{"formula": "ordered Zr₀.₇₅Ti₀.₂₅S₂", "case": "freestanding sheet", "xc": "PBE", "hole effective mass mh* harmonically averaged over directions [m_e]": 0.235}
{"formula": "trigonal TaWS₄", "sg": "P-3m1", "xc": "r2SCAN", "remark": "doubtful", "DOS near EF (about ±0.4 eV) [states/eV per atom]": 0.308}
{"formula": "rhombohedral CuNb", "sg": "R-3m", "xc": "PBE", "calculated density [g cm⁻³]": 8.370, "avg. NN distance rNN [Å]": 2.759, "unit cell dimension a [Å]": 2.759, "lattice constant c [Å]": 14.12, "mean Nb-site bond distance (CN = 12) [Å]": 2.801}
{"formula": "Co4B3", "sg": "C2/c", "xc": "PBEsol", "remark": "doubtful: the average over energy may be far from the value at the Fermi level itself, and can even change the other way", "DOS near EF (about ±0.4 eV) [states/eV per atom]": 0.920}
{"formula": "V", "sg": "Im-3m", "case": "+1.5% biaxial strain in the (110) plane", "xc": "PBEsol", "DOS near EF (about ±0.2 eV) [states/eV per atom]": 1.725, "Fermi-surface average of vF [10⁵ m/s]": 4.016, "strain energy [meV/atom]": 3.014, "mean in-plane stress σ∥ (positive = tensile) [GPa]": 2.496}
{"formula": "rhombohedral GeSi₂N₄", "sg": "R3m", "case": "+1.5% uniaxial strain along [0001]", "xc": "GFN1-xTB (tight binding)", "strain energy [meV/atom]": 2.600, "uniaxial stress (tension positive) [GPa]": 5.842}
{"formula": "trigonal CdPbTe₂", "sg": "P3m1", "xc": "PBE", "electron effective mass m* [m_e]": 0.31}
{"formula": "C40 TaSi2", "sg": "P6222", "xc": "LDA", "unit cell dimension a [Å]": 4.747, "lattice constant c [Å]": 6.528, "calculated density [g cm⁻³]": 9.273, "avg. NN distance rNN [Å]": 2.556, "measured": "a = 4.784, c = 6.568 Å, density = 9.1 g/cm³ (ceramic, 298 K)"}
{"formula": "InN", "sg": "F-43m", "xc": "LDA", "G_VRH [GPa]": 55.35, "Young's modulus (Voigt–Reuss–Hill average) [GPa]": 147.2, "νH": 0.330, "Vickers hardness (empirical model) [GPa]": 8.358, "longitudinal sound velocity vl (polycrystalline) [km s⁻¹]": 5.582, "vt (polycrystal) [km s⁻¹]": 2.813, "measured": "InN (P63mc): nanoindentation hardness = 8.8 GPa (295 K, nanoindentation on the basal faces)"}
{"formula": "MoSi2-type AlAu₂", "case": "at 16 GPa", "xc": "PBEsol", "theoretical energy gap [eV]": 0.00, "measured": "AlAu2 (phase not stated) at ambient pressure: band gap = 0 eV (metallic, no gap)"}
{"formula": "orthorhombic SnNiAg₂", "sg": "Pmmn", "case": "at 20 GPa", "xc": "PBEsol", "cell volume per atom [Å^3/atom]": 14.3}
{"formula": "B2 AgMg", "sg": "Pm-3m", "xc": "PBE+D2", "bulk modulus [GPa]": 69, "measured": "bulk modulus = 66.2 GPa (single crystal, 250 K, adiabatic)"}
{"formula": "tetragonal ZnCd₂S₃", "sg": "I-4m2", "case": "+2% uniaxial strain along [100]", "xc": "PBEsol", "hole effective mass mh* harmonically averaged over directions [m_e]": 0.313, "strain energy [meV/atom]": 1.560, "uniaxial stress (tension positive) [GPa]": 1.185}
{"formula": "RuOCl2", "case": "sheet, +1% biaxial strain in its plane", "xc": "PBEsol", "DOS near EF (about ±0.2 eV) [states/eV per atom]": 0.271}
{"formula": "Cu2AuAg", "sg": "Pmm2", "xc": "PBE+D3", "DOS near EF (about ±0.2 eV) [states/eV per atom]": 0.284}
{"formula": "orthorhombic ordered MgSnS₀.₅Te₁.₅", "sg": "Pmmm", "xc": "PET-MAD-S 1.6 (machine-learned potential)", "bulk modulus [GPa]": 47}